Calculations on monoclinic ordered Ta0.75Nb0.25AsS (Pm, no. 6) with PBEsol yield a bulk modulus B0 of 140 GPa.
With HSE06, we obtain for Ti4PtAg (Cmmm) (remark: doubtful: it relaxed to a cell whose proportions differ from the given one's by over 8%) a Debye temperature ΘD from the average sound velocity of 328.7 K.
With MACE-MPA-0 (machine-learned potential), we obtain for TiZn2Sb (I-4m2) a wavenumber of the lowest-lying optical phonon at the Brillouin zone centre (negative if imaginary) of 97.84 cm^-1.
Calculations on rhombohedral MgHfSe3 (R-3, no. 148) with PBEsol yield a ΔEf of -1.24 eV per atom.
Calculations on triclinic RbSnGaF6 (P1, no. 1) (using the RbSnAlF6 cell parameters) with WC yield a calculated band gap of 4.38 eV.
With BEEF-vdW, we obtain for TaMo3Se7Te (P3m1) (at 3 GPa) an average volume per atom of 21.1 A^3/atom.
With r2SCAN+D3(BJ)+SOC, we obtain for Ba3SrNb2O9 (P-3m1) (-3% biaxial strain in the (10-10) plane) an average volume per atom of 14.9 A^3/atom. As measured, unstrained Ba3SrNb2O9 (P63/mmc) has a volume of 16.33 Å³/atom (diffraction).
With PBEsol, we obtain for monoclinic SnGe2Te6 (C2/c, no. 15) a bulk modulus B0 of 17 GPa.
With HSE06+D3, we obtain for rhombohedral BaSb2O4 (R-3m, no. 166) a calculated lowest direct band-gap energy E_dir of 3.508 eV.
With PBEsol, we obtain for tetragonal AgCu2InS4 (I-42m, no. 121) a density of states within about 0.2 eV of the Fermi energy of 0.651 states/eV per atom, a G_Hill of 15.50 GPa, a Young's modulus E in the Hill approximation of 43.66 GPa, a single-crystal elastic constant C11 of 88.00 GPa, a single-crystal elastic constant C12 of 76.79 GPa and a single-crystal elastic constant C13 of 73.56 GPa.
Calculations on monoclinic BeCu2GeTe2Se2 (C2, no. 5) with HSE06 yield an average volume per atom of 23.0 A^3/atom.
Calculations on triclinic InHSe (P-1, no. 2) with LDA (remark: doubtful: it relaxed to a cell whose proportions differ from the given one's by over 8%) yield a wavenumber of the lowest-lying optical phonon at the Brillouin zone centre (negative if imaginary) of 39.94 cm^-1.
Calculations on AlIrF6 (R-3) with PBEsol yield a G_Hill of 40.78 GPa, a Young's modulus E in the Hill approximation of 95.84 GPa, a maximum zone-centre vibrational frequency of the computational cell of 663.7 cm^-1, a mixing enthalpy with respect to R-3c IrF3 and R-3c AlF3 of 51.63 meV/atom, a longitudinal wave speed cL in a polycrystal of 4.131 km s⁻¹ and an isotropic aggregate VS of 2.592 km s⁻¹.
Calculations on Zr3MoS4Se2Te2 (P1) with rVV10 (remark: doubtful: it relaxed to a cell whose proportions differ from the given one's by over 8%) yield a calculated band gap of 0.00 eV.
Calculations on orthorhombic ordered YSc0.5In0.5N2 (Pmm2, no. 25) with PBEsol on HSE06 bands with spin–orbit coupling yield an electron mobility (directional average, 300 K) of 232.6 cm2/V·s, an electron mobility along the stress direction at 300 K of 333.6 cm2/V·s and an average electron mobility perpendicular to the stress at 300 K of 182.0 cm2/V·s.
Calculations on FeSi2 (Fm-3m) with AM05 yield an average volume per atom of 12.6 A^3/atom. As measured, FeSi2 (P4/mmm) has a volume of 12.47 Å³/atom (diffraction).